Calculated properties

trigonal PbSi3Ge4 (P3m1), -1.5% isotropic strain within the (0001) plane by MACE-MPA-0 (machine-learned potential) -> volume 23.6 Å³ per atom
orthorhombic SnGe2O6 (C222) by mBJ (remark: doubtful) -> hole mass (harmonic mean over directions) 5.385 m_e
W2S3Se, sheet by DFT-LDA (remark: doubtful) -> electron affinity 4.27 eV
Al (Fm-3m) by SevenNet-l3i5 (machine-learned potential) -> bulk modulus 76 GPa; vs observed: bulk modulus 75.2 GPa
tetragonal lanthanum oxychloride (LaOCl) (P4/nmm) by WC -> volume 19.1 Å³ per atom; vs observed: volume 19.47 Å³/atom (293 K, diffraction)
trigonal Cd2SSe (P3m1), +1.5% isotropic strain within the (0001) plane by Stillinger-Weber (force field) -> energy relative to the unstrained cell 4.479 meV/atom, mean in-plane stress, positive in tension 1.792 GPa
hexagonal manganese(II) selenide (MnSe) (P63/mmc) by r2SCAN meta-GGA (remark: not the ground state; doubtful: it relaxed to a cell whose proportions differ from the given one's by over 8%) -> largest spin moment on one atom 4.498 μB
K2ReCl3Br3 (R3m) by r2SCAN meta-GGA (remark: doubtful: it includes the strain energy of another functional's geometry) -> formation energy -1.42 eV per atom
InAsO4 (P3121) by WC (remark: doubtful: it includes the strain energy of another functional's geometry) -> formation energy -1.30 eV per atom; vs observed: InAsO4 (phase not stated): formation enthalpy -233.8 kcal/mol (298 K)
KMnH3 (Pm-3m), spins alternating (111) planes by DFT (PBE) (remark: doubtful: it includes the strain energy of another functional's geometry) -> energy relative to the ferromagnetic start -81.16 meV per Mn atom
tetragonal SrCuOF (P4/nmm) by SevenNet-0 (machine-learned potential) (remark: without LO-TO splitting) -> highest zone-center phonon 373 cm⁻¹
trigonal MnCo2 (P-3m1), at p = 7.5 GPa by DFT-LDA -> density of states within about 0.2 eV of the Fermi level 1.447 states/eV per atom, mean Fermi velocity 3.036 10⁵ m/s
B1 strontium telluride, +0.8% isotropic strain within the (001) plane by DFT (PBE) -> hole mass (harmonic mean over directions) 0.350 m_e, energy relative to the unstrained cell 1.828 meV/atom, mean in-plane stress, positive in tension 0.657 GPa
rhombohedral FeCoSi4 (R-3m), at p = 10 GPa by DFT (PBEsol) -> lattice constant a 3.720 Å, lattice constant c 18.21 Å, density 5.184 g/cm³, mean distance to the nearest neighbour 2.276 Å, shortest distance from Si to its first shell of neighbours 2.276 Å, longest distance from Si to its first shell of neighbours 2.282 Å
Al3AgSn (Cm), at 2.5 GPa by DFT (PBEsol) -> lattice constant a 5.164 Å, lattice constant b 3.027 Å, lattice constant c 11.58 Å, density 5.677 g/cm³, mean distance to the nearest neighbour 2.787 Å, shortest distance from Al to its first shell of neighbours 2.703 Å
rhombohedral In2MnFeO6 (R3) by DFT (PBE) (remark: not the ground state) -> density of states within about 0.2 eV of the Fermi level 0.571 states/eV per atom, spin polarisation near the Fermi level -95.52 %, largest spin moment on one atom 3.557 μB
orthorhombic GeSiO4 (C2221) by DFT (PBE) -> hole mass (harmonic mean over directions) 2.641 m_e, highest zone-centre vibration of the computed cell 1078 cm⁻¹
LiGdSe2 (R-3m) by DFT (PBEsol) -> electron effective mass 0.36 electron masses
tetragonal CrSO6 (P4mm) by LDA+U -> calculated band gap 0.00 eV
Pb4Bi2O9 (P-3m1), on the lattice of Pb4Nb2O9 by SCAN -> calculated band gap 0.00 eV
Cd3Zn3S4Se2 (P3m1) by Stillinger-Weber (force field) -> shear modulus (Hill average) 36.96 GPa, Young's modulus (Hill average) 94.62 GPa, elastic constant C11 122.5 GPa, elastic constant C12 47.18 GPa, elastic constant C13 43.90 GPa, elastic constant C33 130.7 GPa
ScGaP (P-62m) by DFT (PBEsol) -> volume 16.6 Å³ per atom
tetragonal CsLiSnN2 (P-4m2), +0.5% isotropic strain within the (001) plane by GW (G0W0 from PBE) -> calculated band gap 1.10 eV
spinel CuCr2Se4, +1.6% strain applied along the [001] axis by CHGNet 0.3.0 (machine-learned potential) -> volume 20.2 Å³ per atom; vs observed: unstrained CuCr2Se4 (Fd-3m): volume 19.72 Å³/atom (293 K, diffraction)